When Ce1 N1 O4 (Cmcm) (+3% strain along [100], no Poisson relaxation) is calculated with PBE, the largest on-site spin moment is 0.581 μ_B, the strain-induced change in total energy is 2.390 meV/atom and the uniaxial stress (+ tensile, − compressive) is 1.831 GPa. We ran PBEsol on AuGaBi2 (P3m1) and found that its mean density of states in a window of roughly ±0.2 eV centred on EF is 0.496 states/eV per atom. We ran PET-MAD-S 1.6 (machine-learned potential) on orthorhombic NiGe (Pnma) ([100]–[010] shear strain: +4.5%) and found that its strain-induced change in total energy is 9.009 meV/atom and its shear stress is 4.829 GPa. We ran PBE on Cu1 Hg2 Ru1 (P4/mmm) (cell parameters taken from CoCuHg₂) and found that its total magnetic moment per atom is 0.2 μB/atom. Experiment gives RuSi (P213) a band gap of 0.31 eV (activated resistivity). We ran PBE0 on FeSi-type RuSi (remark: doubtful: the step to a band edge, which was taken from another method's bands, may not hold here) and found that its calculated smallest valence-to-conduction band gap at the same k-point is 1.526 eV. When orthorhombic perovskite LaScO₃ (uniaxially strained by +1.5% along [100]) is calculated with r2SCAN, the lowest zone-centre optic mode frequency (negative when imaginary) is 90.94 cm⁻¹. When Ge1 O8 Si2 Sn1 (P1) ((001) biaxial strain, ε = -2.4%) is calculated with rigid-ion Morse (force field), the V/N is 16 Å³ per atom. When N3 Nb2 Ta1 (C2/m) (pressure: 5 GPa) is calculated with PET-OMat-S (machine-learned potential), the V/N is 11 Å³ per atom. When Al3P2As (Imm2) is calculated with MACE-MPA-0 (machine-learned potential), the formation energy per atom is -0.6 eV per atom. When Cd7 S4 Se4 Sn1 (Cmmm) is calculated with MACE-MPA-0 (machine-learned potential), the lowest zone-centre optic mode frequency (negative when imaginary) is -45.58 cm⁻¹. When Ag2 Co1 Cu1 (Pmm2) (pressure: 3 GPa) is calculated with LDA, the V/N is 13 Å³ per atom. When Ga1 N3 Sc1 Y1 (P3m1) ((0001) biaxial strain, ε = -1.5%) is calculated with PET-OMat-S+D3(BJ) (machine-learned potential), the V/N is 11 Å³ per atom.